Computed values

MoNiW2 [P4/mmm] | WC | ΔHf: 0.14 eV atom⁻¹
MgCdZn3Se5 [Imm2] | PBEsol+U | hole effective mass (harmonic mean over directions): 0.307 mₑ
AuCaZn2 [R3m] | HSE06 | D(E) averaged from about 0.2 eV below to about 0.2 eV above EF: 0.399 states/eV per atom | average vF: 8.358 10⁵ m/s
ordered In0.2Al0.8P [I-4m2] | HSE06 | elastic constant C13: 64.72 GPa | elastic constant C33: 128.2 GPa | elastic constant C44: 60.56 GPa | polycrystalline Poisson's ratio ν (Hill average): 0.269 | Vickers hardness predicted by an empirical model: 7.128 GPa | polycrystalline longitudinal elastic wave velocity vl: 7.146 km s⁻¹
VTaP2 [P-3m1] | r²SCAN-L | volume: 14.7 Å³ per atom
AlAs4GaInV [Pm], +0.8% uniaxial strain along [100] | r²SCAN (remark: without LO-TO splitting) | top zone-centre optical mode: 345 cm^-1
As4Hg2SiSn [I-4], +1% biaxial strain in the (001) plane | r²SCAN | lattice strain Δd/d0 of the (001) planes: -1.203 %
Hf3O8Si [I-42m] | r²SCAN | εs: 19.8
As6Ga5In [P31m], +3% uniaxial strain along [11-20], other dimensions held | HSE06 | lowest ω_opt(Γ) (< 0 if imaginary): 57.90 cm^-1
Bi3Ga3InP [Pmm2], on the lattice of InGa3PSb3 | r²SCAN | mean NN distance: 2.590 Å | avg. NN distance at the Bi site (4 neighbors): 2.700 Å
Zn2SeTe [P4/mmm] | LDA | ΔHf: -0.24 eV atom⁻¹
Au2BiIn [Pm], at 8 GPa | PBEsol | volume: 20.7 Å³ per atom
AgPtZr [I4mm] | r²SCAN | D(E) averaged from about 0.2 eV below to about 0.2 eV above EF: 0.368 states/eV per atom | average vF: 5.515 10⁵ m/s | G_VRH: 59.23 GPa | aggregate Young's modulus Y (VRH): 157.6 GPa | elastic constant C11: 207.4 GPa | elastic constant C12: 155.3 GPa
CoFe2Ge [P4/mmm], -0.5% biaxial strain in the (100) plane | BEEF-vdW | D(E) averaged from about 0.2 eV below to about 0.2 eV above EF: 0.881 states/eV per atom | average vF: 2.057 10⁵ m/s | spin polarization near the Fermi level: -66.06 % | largest on-site spin moment: 2.375 μ_B | E(ε) − E(0): 0.221 meV/atom | mean in-plane stress (negative in compression): -0.518 GPa
AgCdKS2 [P2/c] | r²SCAN+D4+SOC | calculated band gap: 2.39 eV; vs measured: AgCdKS2 (alloy, P-3m1): band gap = 1.92 eV (diffuse reflectance)
CaPt2SnTi [I-4m2] | HISS (remark: without LO-TO splitting) | top zone-centre optical mode: 245 cm^-1
TlFeB2O6 [R-3], on the lattice of InFeB2O6 | PBEsol (remark: without LO-TO splitting) | top zone-centre optical mode: 1238 cm^-1
Sc2In3AlN6 [Cmmm] | PBEsol (remark: without LO-TO splitting) | top zone-centre optical mode: 593 cm^-1
dolomite C2CaMgO6 [R-3] | HISS | volume: 10.6 Å³ per atom; vs measured: volume = 10.72 Å³/atom (diffraction)
K2GaH5 [P4/mmm] | HSE06 (remark: doubtful: it includes the strain energy of another functional's geometry) | ΔHf: -0.13 eV atom⁻¹
Pt3V2Zn [P4/mmm], +1.5% uniaxial strain along [001], other dimensions held | r²SCAN+SOC | D(E) averaged from about 0.2 eV below to about 0.2 eV above EF: 0.574 states/eV per atom | E(ε) − E(0): 3.327 meV/atom | uniaxial stress (+ tensile, − compressive): 4.953 GPa
AlInWO6 [P312] | LAK | ΔHf: -2.44 eV atom⁻¹
AgBaP [P63/mmc] | PBEsol | B0: 59 GPa
Sc7Sn4Zr [I-42m] | r²SCAN | ρ: 5.129 g cm⁻³ | mean NN distance: 3.006 Å | unit-cell edge length a: 6.029 Å | c: 15.69 Å | avg. NN distance at the Sn site (9 neighbors): 3.048 Å
Ba2CoGa [R3m], +0.5% uniaxial strain along [11-20] | PBEsol+DMFT | largest local d moment surviving at long times in the paramagnet: 0.368 μ_B | largest instantaneous d-shell moment m_inst: 1.449 μ_B | quasiparticle mass enhancement: 1.272
AgAuTa [P4/nmm] | EAM (force field) | elastic constant C11: 188.3 GPa | elastic constant C12: 34.40 GPa | elastic constant C13: 100.9 GPa | elastic constant C33: 134.0 GPa | elastic constant C44: 38.67 GPa
IrRu2 [P63/mmc] | OFR2 | volume: 13.6 Å³ per atom
AlCLaTi2 [P4/mmm] | r²SCAN | ΔHf: -0.19 eV atom⁻¹
Nb2Se [P4/nmm] | r²SCAN+D3(BJ)-ATM | volume: 19.1 Å³ per atom; vs measured: Nb2Se (C2/m): volume = 18.51 Å³/atom (diffraction)
Cu2Ga3InO6 [C2/m] | N12 | volume: 11.6 Å³ per atom
AsLuO8TaY [I-4m2] | HSE06 | calculated smallest direct gap: 5.884 eV
AgCuFr2O4 [Amm2] | r²SCAN (remark: doubtful) | hole effective mass (harmonic mean over directions): 3.311 mₑ